DFT results

orthorhombic antimony triselenide by SCAN -> atomic volume 28.4 Å3/atom; vs lab value: volume = 27.09 Å³/atom (diffraction)
Ca3WO6 (P21/c) by PBE+U -> enthalpy of formation -2.98 eV atom⁻¹; vs lab value: formation enthalpy = -2930 kJ/mol (298 K, thermochemical tables)